First-principles data

formula  symmetry  system  theory  remark  calculated band-gap energy [eV]  measured
BaSrBi<sub>2</sub>O<sub>2</sub>Te<sub>3</sub>  Cm  -  hybrid DFT (HSE06)  -  1.66  -
AgHg<sub>2</sub>ScSe<sub>3</sub>S  Cm  -  evGW@r²SCAN  -  1.72  -
Hf2SnPtS8  P3m1  -  HSEsol  -  1.44  -
ordered Zr<sub>0.5</sub>Hf<sub>0.5</sub>S<sub>1.5</sub>Te<sub>0.5</sub>  P3m1  +1% biaxial strain in the (0001) plane  OFR2  -  0.00  -
Pb<sub>3</sub>S<sub>2</sub>BrCl  Cm  -  DD-r²SCANH  -  2.51  -
Al3GaGeAs2Se  Cm  -  GW (G₀W₀@HSE06)  -  2.06  -
NbMoB2  Amm2  -  optB88-vdW  -  0.00  -
Cu2CdSnS2Se2  C2  +0.75% biaxial strain in the (001) plane  r²SCAN+rVV10  doubtful: the gap is so narrow that the bands may be crossed or inverted  0.09  -
InSbS<sub>3</sub>  Cmc2<sub>1</sub>  -2.4% uniaxial strain along [010]  TASK  -  1.21  -
Sr4GeS5  I4  at 1 GPa  HSE12s  -  3.04  -
CsBi2F7  Cmmm  -0.75% uniaxial strain along [001]  SOGGA  -  3.66  -
BaBi<sub>2</sub>S<sub>4</sub>  R-3m  on the lattice of SrBi2S4  hybrid DFT (HSE06)  -  1.57  -
Ca<sub>3</sub>MgO<sub>4</sub>  Cmmm  -1.6% uniaxial strain along [001]  hybrid DFT (HSE06)  -  5.54  -
AlB<sub>3</sub>NAs<sub>3</sub>  Pm  -  DFT (PBEsol)  -  0.00  -
CuInSnTe<sub>3</sub>Se  P1  -  hybrid DFT (HSE06)  -  1.12  -
rock-salt HfN  Fm-3m  -  vdW-DF3-opt2  -  0.00  band gap = 0 eV (a metal, no gap)
bismuth niobate  Cmc2<sub>1</sub>  -  hybrid DFT (HSE06)  -  3.74  BiNbO4 (phase not stated): band gap = 3.5 eV
Y<sub>3</sub>GeTeSe  C2  -  hybrid DFT (HSE06)  -  0.00  -
BaMgCu  P-6m2  -  SG4  -  0.00  -
Hf<sub>5</sub>ZrO<sub>6</sub>  P-6  -  DFT-LDA  -  0.00  -
orthorhombic tridymite (SiO2)  C2221  -1% uniaxial strain along [001]  mBJ  -  9.07  unstrained SiO2 (phase not stated): band gap = 9.0 eV (300 K)
ZnAlGaSe2STe  P1  -  HISS  -  3.14  -
SnPbSi  Imm2  -  hybrid DFT (HSE06)  -  0.00  -
CaLa<sub>2</sub>SbN  P4/mmm  -  hybrid DFT (HSE06)  -  0.00  -
Al<sub>2</sub>B<sub>4</sub>N<sub>3</sub>P<sub>3</sub>  C222  -1.5% uniaxial strain along [100]  hybrid DFT (HSE06)  doubtful: the step to a band edge, which was taken from another method's bands, may not hold here  1.22  -
spinel magnesium indium selenide  -  -  DFT (r2SCAN)  -  1.47  -
NaRhO<sub>2</sub>  Fd-3m  -  hybrid DFT (HSE06)  -  3.32  NaRhO2 (R-3m): band gap = 1.8 eV (298 K, UV-vis diffuse reflectance)
ordered Ga<sub>1.5</sub>Al<sub>0.5</sub>NAs  P3m1  -  DFT (r2SCAN)  -  0.00  -
C<sub>4</sub>S<sub>6</sub>  P2<sub>1</sub>/c  -  evGW0@r²SCAN  -  3.10  -
Ti<sub>3</sub>WZn<sub>2</sub>  P4/mmm  on the lattice of Ti3WAl2  hybrid DFT (HSE06)  -  0.00  -
ordered Cs<sub>1.5</sub>Na<sub>0.5</sub>Mo<sub>0.5</sub>W<sub>0.5</sub>O<sub>4</sub>  P3m1  -  SCAN  -  5.18  -
Li<sub>7</sub>O<sub>2</sub>Cl<sub>3</sub>  I4/mmm  at 1.5 GPa  DFT (PBEsol)  -  5.11  -